Simulation summary

At the GGA-PBE level, the (010) surface of HfZrO4 (Pmmn) (7.2 Å film) shows an E_vac − E_CBM of 2.38 eV.

At the HSE level, the (1 0 0) ordered Hf₀.₅Ti₀.₅O₂ surface (No. 12) (12.1 Å film) shows an E_vac − E_CBM of 3.74 eV.

According to r2SCAN+D3(BJ), a sheet of Sn₂PtSSe₅ (No. 8) (1 layer) (remark: doubtful) has an E_vac − E_CBM of 4.57 eV.

At the rev-vdW-DF2 level, a sheet of orthorhombic germanium(II) sulfide (4 layers) shows an E_vac − E_CBM of 3.81 eV. In the lab, GeS (Pnma) shows an electron affinity of 4.11 eV (photoemission ionisation energy minus band gap).

At the r²SCAN level, the (11-20) surface of Ge3SSeTe (P3m1) (6.0 Å film) shows an E_vac − E_CBM of 4.16 eV.

According to GGA-PBEsol, the (110) surface of rutile GeO2 (P42/mnm) (6.3 Å film) has an E_vac − E_CBM of 6.19 eV.

According to r²SCAN, the (11-20) surface of ZrSiC2 (R3m) (4.9 Å film) has an E_vac − E_CBM of 3.56 eV.

At the HSE06@PBE level, the (010) surface of Ga2GeSiO7 (Cm) (4.1 Å film) shows an E_vac − E_CBM of 4.22 eV.